DFT results

Formula	Symmetry	Theory	Volume [Å³/atom]	expt.
GaSc2GeO2	P-4m2, #115	DFT (PBEsol)	15.5	-
NiV2Si	P42/mmc, #131	DFT (r2SCAN)	12.1	-
GaZr3N	Pm-3m, #221	DFT (r2SCAN)	17.4	-
GaSiPSe	R3m	r²SCAN+rVV10	22.4	-
Be2LiBO4	I-4, #82	DFT (r2SCAN)	6.9	-
V3TiO8	P1, #1	r²SCAN+U	11.6	-
ScBe6C4	R-3m	DFT (r2SCAN)	7.8	-
Al2Pd2Sr	P4/nmm, #129	DFT (r2SCAN)	20.0	-
LiNa2K7Te	P-6m2, #187	DFT (r2SCAN)	59.5	-
rutile germanium oxide	-	DFT (r2SCAN)	9.3	volume 9.22 Å³/atom (diffraction)
Tm2Mo2O7	P1	r²SCAN+U	12.2	-
CrB-type calcium monosilicide	-	DFT (PBEsol)	23.0	volume 24.22 Å³/atom (diffraction)
Ti2Sr3BaGe2O12	P4/mmm, #123	r²SCAN+rVV10	11.6	-
Zn4K10Ge4SeS16	R3m, #160	hybrid DFT (HSE06)	27.5	-
IrReBaB2	I-4m2, #119	DFT (r2SCAN)	18.5	-
SnGaInZnP4	I-4, #82	HSE06+D3	22.0	-